Benchmark for Y3MnAu5 (R-3)

### Volume
| source | value | notes |
|---|---|---|
| experiment | 20.97 Å³/atom | 293 K, diffraction |
| DFT (PBE) | 21.36 Å³/atom | calculated |
| r2SCAN+rVV10 | 20.82 Å³/atom | calculated |
| r2SCAN meta-GGA | 21.1 Å³/atom | calculated |

### Lattice constant c
| source | value | notes |
|---|---|---|
| experiment | 18.144 Å | 293 K, diffraction |
| DFT (PBEsol) | 17.97 Å | calculated |
| DFT (PBE) | 18.21 Å | calculated |

### Lattice constant a
| source | value | notes |
|---|---|---|
| experiment | 8.49 Å | 293 K, diffraction |
| DFT (PBEsol) | 8.405 Å | calculated |
| DFT (PBE) | 8.552 Å | calculated |